Benchmark for CeCoSi (P4/nmm)

Lattice constant a
- calculated, DFT-PBEsol: 3.951 Å
- expt.: 4.036 Å (PbFCl type, single crystal)
- expt.: 4.057 Å (tetragonal CeFeSi-type, 300 K, X-ray diffraction)
- expt.: 4.054 Å (tetragonal CeFeSi type, powder X-ray diffraction)

Lattice constant c
- calculated, DFT-PBEsol: 6.685 Å
- expt.: 6.935 Å (PbFCl type, single crystal)
- expt.: 6.978 Å (tetragonal CeFeSi type, powder X-ray diffraction)

Band gap
- calculated, DFT-r2SCAN: 0.00 eV
- calculated, WC: 0.00 eV
- calculated, r2SCAN+rVV10: 0.00 eV
- calculated, DFT-PBE: 0.00 eV
- calculated, LDA (VWN): 0.00 eV
- calculated, DFT (LDA): 0.00 eV
- calculated, DFT-PBEsol: 0.00 eV
- expt.: 0 eV (a metal, no gap)